{"compound": "SiC: 4H-SiC with 1 C and 2 N added, structure d19147", "method": "Our DFT code (PBEsol)", "energy change from the start [eV]": -1.84}
{"compound": "BaPdHg", "space_group": "P63/mmc", "method": "r2SCAN", "E_form [eV atom⁻¹]": -0.6}
{"compound": "Hg3Te2", "space_group": "P-3m1", "method": "r2SCAN", "magnetization M [μB per atom]": 0.0}
{"compound": "InSbO4", "space_group": "P-421m", "method": "r²SCAN+rVV10", "magnetization M [μB per atom]": 0.0}
{"compound": "AgTe", "space_group": "Fm-3m", "method": "r2SCAN", "E_form [eV atom⁻¹]": 0.0}
{"compound": "CsAlSi", "space_group": "P4/nmm", "method": "PBE", "magnetization M [μB per atom]": 0.0}
{"compound": "Zr3Pd4", "space_group": "R-3", "system": "interstitial H (H_i)", "method": "r2SCAN", "binding energy Eb of one inserted H atom [eV]": 0.09, "relaxation volume Ω_rel of an interstitial hydrogen atom [Å³]": 2.4, "total magnetic moment of the cell with one extra H atom relative to the pristine cell [μ_B]": 0.00}
{"compound": "CuNb2PS2", "space_group": "P63mc", "method": "r2SCAN", "E_form [eV atom⁻¹]": -1.0}
{"compound": "rock-salt AgCl", "method": "r²SCAN+rVV10", "E_form [eV atom⁻¹]": -0.7, "observed": "formation enthalpy = -127 kJ/mol, or -0.6581 eV/atom (298.15 K)"}
{"compound": "(001) RhPt4SnP surface", "space_group": "P4/mmm", "system": "another termination", "method": "r2SCAN", "γ_surf [J/m²]": 1.5}
{"compound": "Si–O–Si dimer capped by NC– on the left and –OH on the right under −1% applied strain", "method": "VASP (PBE, half hole)", "N 1s core-level shift [eV]": -0.76, "Si 2p core-level shift of the left atom [eV]": 1.56, "Si 2p chemical shift for the right-hand atom [eV]": 1.47}
{"compound": "HgZnGeS4", "space_group": "I-4", "system": "(001) surface", "method": "HSE06, with the vacuum from r²SCAN+rVV10", "ionisation energy calculated with HSE06 [eV]": 6.66, "electron affinity χ of the lowest-energy surface calculated with HSE06 [eV]": 4.17}
{"compound": "half-Heusler MgCuSb", "method": "r2SCAN", "volume [Å^3/atom]": 20, "observed": "volume = 19.55 Å³/atom (diffraction)"}
{"compound": "Na10Ba2O7", "space_group": "P-3m1", "method": "r2SCAN", "E_form [eV atom⁻¹]": -1.6}
{"compound": "(001) Ba3IrC surface", "space_group": "Immm", "method": "r²SCAN+rVV10", "γ_surf [J/m²]": 0.3}
{"compound": "GaN: the GaN(10−10) surface with 1 Mg and 1 O added, structure 3e9b0d", "method": "Our DFT code (PBEsol)", "energy change from the start [eV]": -1.24}